r2SCAN+rVV10 run on KGdTe₄ [P4/nbm] finished: V/N = 33.8 Å³/atom; vs expt.: volume = 33.85 Å³/atom (diffraction)